First-principles data

* ordered PbS₀.₈Se₀.₂ [I4/m, #87], (110) face, 13.3 Å thick: HSE computed smallest direct gap 1.808 eV
* RbO4Br [Pnma], (100) surface, 4.7 Å film: r²SCAN computed smallest direct gap 4.696 eV
* HgYCsSe₃ [Cmcm, #63], (110) face, 8.1 Å thick: HSE computed smallest direct gap 3.174 eV; vs expt.: bulk HgYCsSe3 (Cmcm): band gap = 2.54 eV (single crystal, (001) face, single-crystal optical absorption)
* CdPb₂STe₂ [P3̄m1, #164], (112̄0) face, 6.5 Å thick: HSEsol computed smallest direct gap 1.222 eV
* Cs₅HBr₄ [I4/mmm, #139], (100) face, 10.1 Å thick: HISS+SOC computed smallest direct gap 3.726 eV
* ordered In₀.₂Al₀.₈N [I4̄, #82], (100) face, 3.5 Å thick: HISS computed smallest direct gap 1.987 eV; vs expt.: In0.2Al0.8N (alloy, P63mc): band gap = 4.24 eV (film, along c, 300 K, spectroscopic ellipsometry)
* AlYCO [P6₃mc, #186]: BEEF-vdW computed smallest direct gap 2.220 eV
* In5PAs4 [Imm2], (100) surface, 8.5 Å film: HSE03 computed smallest direct gap 1.414 eV